Simulation summary

With MACE-MPA-0 (machine-learned potential), we obtain for ordered YTa0.5Nb0.5O4 in #5 (remark: without LO-TO splitting) a highest zone-center phonon frequency of 775 cm⁻¹.
With EAM (force field), we obtain for PtCoFe2 in #71 (remark: without LO-TO splitting) a highest zone-center phonon frequency of 318 cm⁻¹.
Calculations on B2 ZnY with r2SCAN (remark: without LO-TO splitting) yield a highest zone-center phonon frequency of 149 cm⁻¹.
Calculations on CuO in P42/mmc with r2SCAN (remark: without LO-TO splitting) yield a highest zone-center phonon frequency of 542 cm⁻¹. In the lab, CuO (monoclinic (tenorite), C2/c) shows a highest zone-centre phonon of 625 cm⁻¹ (powder, 300 K, Raman spectroscopy).
Calculations on GaYO3 in #12 with SevenNet-l3i5 (machine-learned potential) (remark: without LO-TO splitting) yield a highest zone-center phonon frequency of 674 cm⁻¹.
Calculations on wurtzite GaN in P63mc (-2% biaxial strain in the (0001) plane) with PBEsol (remark: without LO-TO splitting) yield a highest zone-center phonon frequency of 696 cm⁻¹. In the lab, unstrained GaN (P63mc) shows a highest zone-centre phonon of 692 cm⁻¹ (300 K, inelastic x-ray scattering).
Calculations on WTa3Hf2C6 in #8 with MACE-MPA-0 (machine-learned potential) (remark: without LO-TO splitting) yield a highest zone-center phonon frequency of 732 cm⁻¹.
Calculations on ScYN2 in #123 (+3.6% shear strain between [001] and [110]) with PBE (remark: without LO-TO splitting) yield a highest zone-center phonon frequency of 512 cm⁻¹.